First-principles data

| Formula | Space group | System | experiment | Functional | V/N [Å³ per atom] |
|---|---|---|---|---|---|
| Au2AgInSb | #156 | - | - | DFT (PBEsol) | 21.9 |
| Fr2Rb4IBr5 | #12 | - | - | DFT (r2SCAN) | 46.4 |
| RuN2 | Pnnm | - | - | PET-OMAD-S (machine-learned potential) | 8.8 |
| BiGaO3 | Pcca | -1.2% uniaxial strain along [001] | - | r2SCAN+D4 | 13.7 |
| CaTiPt2Sn | I-4m2 | - | - | DFT (PBEsol) | 20.3 |
| Cu4Bi | #87 | - | - | DFT (r2SCAN) | 14.9 |
| ZrPt3S8 | P-3m1 | - | - | rVV10 | 20.1 |
| NaKTe | #189 | - | NaKTe (Pnma): volume 33.78 Å³/atom (diffraction) | DFT (r2SCAN) | 36.8 |
| Sr2MgBN3 | P4/mmm | - | - | DFT (PBEsol) | 15.6 |
| BeZn2STeSe | #5 | - | - | PET-MAD-S 1.6 (machine-learned potential) | 21.5 |
| Pt2Cu3 | #166 | +1.2% biaxial strain in the (0001) plane | - | MEAM (force field) | 13.6 |
| In4Sb3P | #8 | - | - | DFT (r2SCAN) | 32.7 |
| Cs2NaInH6 | #225 | at 4.5 GPa | - | DFT (PBEsol) | 14.5 |
| InGa2AlSb4 | #111 | +2% biaxial strain in the (001) plane | - | hybrid DFT (HSE06) | 31.1 |
| Ga3AlAs3N | #25 | - | - | OFR2 | 18.9 |
| Ca2PtO4 | #65 | - | - | DFT (r2SCAN) | 14.5 |
| LaBiAl2O6 | #146 | +3% biaxial strain in the (0001) plane | - | DFT-LDA | 11.1 |
| Zn7S5Te2 | #160 | - | - | DFT (PBEsol) | 21.6 |
| Ga3Al2BAs6 | #156 | - | - | DFT (r2SCAN) | 21.3 |
| Al2NP | #31 | +3% biaxial strain in the (001) plane | - | DFT (r2SCAN) | 15.2 |
| Sn3GeO8 | #115 | - | - | PET-OMAD-S (machine-learned potential) | 12.9 |
| Zn2GeSiBiSb3 | #1 | - | - | hybrid DFT (HSE06) | 28.8 |
| Ca4Zr3O10 | #139 | - | - | MACE-MPA-0 (machine-learned potential) | 14.6 |
| Ca2ZnNAs | P21/m | - | - | DFT (r2SCAN) | 19.6 |